r2SCAN run on BeHfOs [P-62m] finished: calculated density = 14.79 g/cm3, E_coh = 6.66 eV atom⁻¹, density of states at the Fermi level = 0.478 per eV per atom
PBE run on Be5MgN4 [P63mc] finished: V/N = 7 Å3/atom
r²SCAN+U run on AuCs2NiO4 [Amm2] finished: V/N = 23 Å3/atom
r²SCAN+U run on O4PV [I-4] finished: maximum on-site magnetic moment = 1.49 μ_B, saturation magnetization = 0.23 T, energy gain of the FM state over the most stable alternative spin configuration = 2.6 meV per magnetic atom; vs lab value: O4PV (Cmcm): ordered moment 0.8 μB (for V, at 2 K, by neutron diffraction, on a powder)
r²SCAN+U run on Mn3O6Re [P1] finished: maximum on-site magnetic moment = 4.09 μ_B, saturation magnetization = 0.00 T, energy gain of the FM state over the most stable alternative spin configuration = -37.6 meV per magnetic atom; vs lab value: Mn3O6Re (P21/c): ordered moment 4.5 μB (for Mn, 10 K, powder neutron diffraction)
r2SCAN run on CsNaAs2O6 [C2] finished: calculated density = 3.45 g/cm3, decomposition energy (negative if stable) = 43 meV per atom, E_coh = 4.07 eV atom⁻¹
r2SCAN run on MgTlZr2 [Fm-3m] finished: magnetic moment = 0.0 μB per atom
PBE run on SbAsO3 [P21/c] finished: calculated density = 4.39 g/cm3, decomposition energy (negative if stable) = -12 meV per atom, E_coh = 4.26 eV atom⁻¹
r2SCAN run on hexagonal GePd2 finished: formation enthalpy = -0.5 eV atom⁻¹
PBE run on Mg2AgAlGe2 [P-4m2] finished: magnetic moment = 0.0 μB per atom
r²SCAN+U run on KCoO2 [P-3m1] finished: V/N = 11 Å3/atom; vs lab value: KCoO2 (P4/nmm): volume 14.36 Å³/atom (diffraction)
r2SCAN run on B6FeMn2Sm4 [R-3m] finished: calculated density = 7.14 g/cm3, density of states at the Fermi level = 0.51 per eV per atom
r²SCAN+D4 with independent particles and HSE06's gap, where absorption reaches 1 per μm run on Y2CdSeS3 [R-3m], gap: HSE06, wavelength: 589, thickness: 500 finished: optical absorption edge taken at α = 1 μm⁻¹ = 2.18 eV
r²SCAN+rVV10 run on Cl4Te2WZn2 [R3m] finished: calculated density = 5.77 g/cm3, decomposition energy (negative if stable) = 26 meV per atom, E_coh = 3.38 eV atom⁻¹
r2SCAN run on BRh3Sc [P63/mmc] finished: calculated density = 8.88 g/cm3, decomposition energy (negative if stable) = 35 meV per atom, E_coh = 6.07 eV atom⁻¹, density of states at the Fermi level = 0.70 per eV per atom
r²SCAN+rVV10 run on Be3MnTe4 [I-42m] finished: calculated density = 5.03 g/cm3, decomposition energy (negative if stable) = 43 meV per atom, E_coh = 3.58 eV atom⁻¹
a study of an altermagnet's splitting in HSE06 (with r²SCAN's k-mesh correction) run on MnMoN3Na [Cc] finished: HSE06-calculated average altermagnetic (AM) splitting of opposite-spin bands = 0.082 eV
r²SCAN+rVV10 run on Li3GdCl6 [C2] finished: calculated band gap E_g = 4.2 eV
r²SCAN+rVV10 run on CIPa [C2/m] finished: V/N = 24 Å3/atom
r2SCAN run on Cl5Mn2 [C2/c] finished: formation enthalpy = -1.4 eV atom⁻¹
PBEsol run on Pb2Pd [I4/mcm] finished: calculated density = 12.58 g/cm3, density of states at the Fermi level = 0.50 per eV per atom
PBEsol run on B6Be16Re [Fd-3m] finished: formation enthalpy = 0.2 eV atom⁻¹
r²SCAN+rVV10 run on Br2Se6 [C2] finished: magnetic moment = 0.0 μB per atom
r²SCAN+rVV10 run on AgGaSe2 [P-4m2] finished: bulk modulus = 61 GPa; vs lab value: AgGaSe2 (chalcopyrite, I-42d): bulk modulus 54.8 GPa